Sc10Ge3Te3 (space group P-62m) by DFT (r2SCAN) => formation energy -0.92 eV per atom
Ir3Zn (space group R-3m) by DFT (PBEsol) => net magnetic moment 0.00 μB per atom
Hf2V2C3 (space group C2/m), neutral C-site vacancy, C-rich by DFT (r2SCAN) => formation energy 2.26 eV
FeN2 (space group Pnnm) by DFT (r2SCAN) => lead of the lowest order, collinear or not, over parallel spins 0.0 meV per magnetic atom
Fe4Al3Si (space group I4/mmm), (101) face, slab: large by BEEF-vdW, on RPBE's structures => adsorption energy of H by BEEF-vdW -0.42 eV, adsorption energy of Cl by BEEF-vdW -1.41 eV, adsorption energy of H less that of Cl by BEEF-vdW 0.98 eV
cubic pyrochlore Ca2Ta2O7 by hybrid DFT (HSE06) => theoretical least direct gap 3.79 eV, theoretical band gap with spin-orbit coupling 3.74 eV
Ag2HgGeSe4 (space group I-42m), (001) face by DFT (r2SCAN) => surface energy 0.22 J/m²
Li4Ti3Nb2V3O16 (space group Cm) by DFT (r2SCAN) => shear modulus 70 GPa, Young's modulus 179 GPa
Pr2GeS (space group R-3m) by DFT (r2SCAN) => formation energy -1.67 eV per atom
Cs2GaF5 (space group P4/mmm) by G0W0 with the Bethe-Salpeter equation (from r²SCAN) (remark: estimated for the indirect exciton, with the direct one at 8.58 eV) => theoretical optical gap by G0W0 and the Bethe-Salpeter equation 8.38 eV
Pd6CuTe (space group C2/m), (31-2) face by DFT (r2SCAN) => surface energy 1.19 J/m²
La7CuBr12 (space group R-3) by r²SCAN+rVV10 => net magnetic moment 0.00 μB per atom
Sc3MgCd4 (space group Im-3m) by DFT (r2SCAN) => surface energy of the lowest termination of the easiest face 0.95 J/m²
pyrochlore Y2Ge2O7 (space group Fd-3m) by DFT (r2SCAN) => volume 11.1 Å³ per atom [expt.: Y2Ge2O7 (P43212): volume 13.01 Å³/atom (295 K, diffraction)]
orthorhombic NaTaO3 (space group Pnma) by hybrid DFT (HSE06) => theoretical least direct gap 4.23 eV, theoretical band gap with spin-orbit coupling 4.13 eV [expt.: band gap 4.0 eV (perovskite, powder, solid-state synthesis at 850 °C), band gap 4.0 eV (orthorhombic perovskite)]
YInO3 (space group Pnma), (001) surface by DFT (r2SCAN) => surface energy 1.42 J/m²